Computed values

According to LDA, Mg2CdH6 (No. 225) (keeping the Mg2FeH6 lattice) has a density of states within about 0.2 eV of the Fermi level of 0.161 states/eV per atom.

According to r2SCAN, Ca2Sc3O6 (No. 12) has a volume of 13 Å³/atom.

According to HSE06, CoFe (No. 62) (keeping the CoRh lattice) has a density of states within about 0.2 eV of the Fermi level of 0.285 states/eV per atom, a spin polarisation near the Fermi level of -19.83 % and a largest spin moment on one atom of 3.331 μB. When unstrained CoFe (Pm-3m) is measured, the ordered moment is 2.9 μB (for Fe).

According to r2SCAN, UCd2P2O10 (C2/m) has a hole mass (harmonic mean over directions) of 1.670 m_e, a shear modulus (Hill average) of 37.47 GPa, a Young's modulus (Hill average) of 96.45 GPa, a Poisson's ratio (Hill average) of 0.287 and a longitudinal speed of sound in a polycrystal of 4.869 km/s.

At the r2SCAN level, Ta2Co (No. 140) (uniaxial strain ∥ [001]: +1.6%) shows a theoretical band gap of 0.0 eV. When unstrained Ta2Co (C16, I4/mcm) is measured, the band gap is 0 eV (a metal, no gap).

At the TASK level, Mg4CdZnS6 (No. 10) (at a pressure of 8 GPa) shows a mean electron mass of 0.37 m_e.

At the r2SCAN level, Ba2AlSnAs (P21/m) shows a mean distance from the Al site to its first shell of neighbours of 2.375 Å.

According to MACE-MPA-0 (machine-learned potential), calcium metaborate (No. 87) has a lowest optical phonon at the zone centre (negative if imaginary) of -84.20 cm⁻¹.

According to r²SCAN+D3(BJ), C10H18Br2N4S2Sn (No. 2) (uniaxial strain ∥ [010]: -1.2%) has a lattice constant a of 6.961 Å, a lattice constant b of 7.170 Å, a lattice constant c of 8.613 Å, a density of 2.173 g/cm³, a mean distance to the nearest neighbour of 1.216 Å and a shortest distance from Br to its first shell of neighbours of 2.360 Å. Measurements on C10H18Br2N4S2Sn (P-1) find a = 8.641, b = 7.236, c = 7.337 Å (293 K, X-ray diffraction, on the paper's own axes).

According to SevenNet-l3i5 (machine-learned potential), Cd5SnS5Te (No. 156) has a volume of 23 Å³/atom.

According to PET-MAD-S 1.6+D3(BJ) (machine-learned potential), In3Al5Sb7As (No. 160) has a bulk modulus of 51 GPa.

According to r2SCAN, CoPd3Pt3 (R3m) (no spin) has a density of states within about 0.4 eV of the Fermi level of 1.603 states/eV per atom.